Simulation summary

Formula  Space group  System  measured  Theory  Remark  Highest phonon wavenumber at q = 0 (without LO–TO splitting) [1/cm]
SiTeS4  P2/m  -  -  r2SCAN+D3(BJ)  without LO-TO splitting  436
SO2  Ama2  -  SO2 (Aea2): highest zone-centre phonon 1322 cm⁻¹ (infrared absorption)  PBEsol  without LO-TO splitting  1204
Hf6NiSb2  P-62m  same cell size and shape as Hf6NiGa2  -  r2SCAN  without LO-TO splitting  244
Sr5MgO6  C2/m  biaxial ε∥ = +2%, (100) plane  -  r2SCAN  without LO-TO splitting  451